{"formula": "Au2 K1 Si2 Sr1", "sg": "P-6m2", "xc": "r2SCAN", "incompressibility [GPa]": 49}
{"formula": "Cs3 I9 Mo2", "sg": "R3m", "xc": "r2SCAN+rVV10", "ρ [g cm⁻³]": 4.99, "cohesion energy [eV per atom]": 2.96}
{"formula": "K2 O3 Si1", "sg": "Cmcm", "xc": "HSE06", "theoretical minimum direct band gap [eV]": 5.68}
{"formula": "ZnBe5N4", "sg": "P3m1", "xc": "r2SCAN", "ρ [g cm⁻³]": 3.70, "decomposition energy ΔEd (compound minus competing phases) [meV atom⁻¹]": 56, "cohesion energy [eV per atom]": 4.93}
{"formula": "Nd3NiPd2Sn3", "sg": "P-62m", "xc": "PBE", "remark": "4f moments left out", "magnetization M [μB/atom]": 0.0}
{"formula": "B2 Os3 Re1", "sg": "P3m1", "xc": "r2SCAN", "elastic shear modulus [GPa]": 259, "Young's modulus E [GPa]": 636}
{"formula": "Na1 Sb1", "sg": "I4_1/acd", "xc": "HSE06", "enthalpy of formation [eV per atom]": -0.4, "experiment": "Na1 Sb1 (P21/c): formation enthalpy -66.11 kJ/mol (selected value of Hultgren et al.)"}
{"formula": "Ba3 O5 Si1", "sg": "P-43m", "xc": "HSE06", "theoretical minimum direct band gap [eV]": 4.43, "ρ [g cm⁻³]": 5.24, "decomposition energy ΔEd (compound minus competing phases) [meV atom⁻¹]": 66}
{"formula": "NaAsTeO6", "sg": "P312", "xc": "r2SCAN+rVV10", "enthalpy of formation [eV per atom]": -1.4}
{"formula": "Au2 P3", "sg": "C2/m", "xc": "r2SCAN", "enthalpy of formation [eV per atom]": -0.2, "experiment": "formation enthalpy -97.5 kJ/mol (one of two discordant reported values)"}
{"formula": "Ge4 Se3 Te1", "sg": "P3m1", "xc": "r2SCAN+D4", "magnetization M [μB/atom]": 0.0}
{"formula": "ZrIrSn", "sg": "P-62m", "xc": "r2SCAN", "V/N [Å³ per atom]": 19, "experiment": "volume 18.88 Å³/atom (diffraction)"}
{"formula": "Au3 Br1 Se1", "sg": "R3m", "xc": "r2SCAN+rVV10", "enthalpy of formation [eV per atom]": 0.1}
{"formula": "Ca3 Ge7 Ni2", "sg": "Cmmm", "xc": "r2SCAN", "theoretical bandgap energy [eV]": 0.0}
{"formula": "B2 Mg2 Na1", "sg": "P6_3/mmc", "xc": "r2SCAN", "enthalpy of formation [eV per atom]": 0.0}
{"formula": "Na3Mo2Br9", "sg": "P-62m", "xc": "r2SCAN+rVV10", "magnetization M [μB/atom]": 0.0}
{"formula": "VFeP", "sg": "Pnma", "case": "no spin", "xc": "r2SCAN", "enthalpy of formation [eV per atom]": -0.7}
{"formula": "Ba1 Rb2 Sn1 Te4", "sg": "I-42m", "xc": "r2SCAN+rVV10", "ρ [g cm⁻³]": 4.98, "decomposition energy ΔEd (compound minus competing phases) [meV atom⁻¹]": 12, "cohesion energy [eV per atom]": 3.32}
{"formula": "Fe1 Mn4 Pt5", "sg": "P4/m", "xc": "r2SCAN", "ρ [g cm⁻³]": 14.21, "decomposition energy ΔEd (compound minus competing phases) [meV atom⁻¹]": 27, "cohesion energy [eV per atom]": 5.25, "density of states at the Fermi level [per eV per atom]": 0.32}
{"formula": "Bi1 Cl6 Cs3", "sg": "P2_1/c", "xc": "PBE", "magnetization M [μB/atom]": 0.0}
{"formula": "Al1 O4 Sb1", "sg": "Pnc2", "xc": "PBE", "ρ [g cm⁻³]": 5.63, "decomposition energy ΔEd (compound minus competing phases) [meV atom⁻¹]": 34, "cohesion energy [eV per atom]": 5.10}
{"formula": "CH3SeCl3", "sg": "P-1", "xc": "r2SCAN+D4", "magnetization M [μB/atom]": 0.0}
{"formula": "Ba1 Na2 Se2", "sg": "P-3m1", "xc": "r2SCAN+rVV10", "ρ [g cm⁻³]": 3.81, "decomposition energy ΔEd (compound minus competing phases) [meV atom⁻¹]": 6, "cohesion energy [eV per atom]": 3.68}
{"formula": "Mo1 O3 Rb1", "sg": "Fd-3m", "case": "without spin polarization", "xc": "r2SCAN", "V/N [Å³ per atom]": 15}
{"formula": "Cd1 Na2 S4 Sn1", "sg": "I-4", "xc": "HSE06", "theoretical minimum direct band gap [eV]": 3.01}
{"formula": "Rb2SiF6", "sg": "Fm-3m", "xc": "r2SCAN+rVV10", "orientationally averaged coefficient of linear thermal expansion αL at room temperature from fully quasiharmonic r²SCAN calculations [10⁻⁶/K]": 71.0, "magnitude of negative relative to positive mode contributions to the thermal expansion coefficient at room temperature (r2SCAN) [%]": 0.0}
{"formula": "Li2CdZnSb2", "sg": "I-42d", "xc": "r2SCAN+rVV10", "ρ [g cm⁻³]": 5.32, "decomposition energy ΔEd (compound minus competing phases) [meV atom⁻¹]": 8, "cohesion energy [eV per atom]": 2.41}
{"formula": "Co4 Mn1 Y1", "sg": "P6/mmm", "case": "transition: Curie", "xc": "PBE force theorem, Monte Carlo", "TC from force-theorem Jij [K]": 985}
{"formula": "B1 Fe2 Mn2", "sg": "Pbcm", "xc": "r2SCAN", "enthalpy of formation [eV per atom]": -0.1}
{"formula": "Mg2TeS", "sg": "Pbam", "xc": "PBE", "ρ [g cm⁻³]": 2.97, "decomposition energy ΔEd (compound minus competing phases) [meV atom⁻¹]": 38, "cohesion energy [eV per atom]": 3.24}
{"formula": "O9 Ti7", "sg": "C2/m", "xc": "r2SCAN", "V/N [Å³ per atom]": 10}
{"formula": "Li2 N2 Th1", "sg": "P-3m1", "xc": "r2SCAN", "magnetization M [μB/atom]": 0.0}